Calculated properties

Q: What does DFT-r2SCAN give for orthorhombic AgPSe [Pnma] (-0.8% equibiaxial strain in (001))?
A: The volume is 22.5 Å³ per atom.

Task: estimate the PET-OMat-S (machine-learned potential) result for ferroelectric perovskite CdTiO3 [Pna21] (-1.5% equibiaxial strain in (010)).
Answer: volume 11.3 Å³ per atom
When unstrained CdTiO3 (Pna21) is measured, the volume is 11.03 Å³/atom (diffraction).

Task: estimate the DFT-r2SCAN result for rhombohedral V8Ga4BC3 [R3m] (+0.8% equibiaxial strain in (0001)).
Answer: volume 12.0 Å³ per atom

Task: estimate the DFT-r2SCAN result for trigonal La2Y3LuO9 [P3m1] (uniaxial [0001] strain of -1.2%).
Answer: volume 14.3 Å³ per atom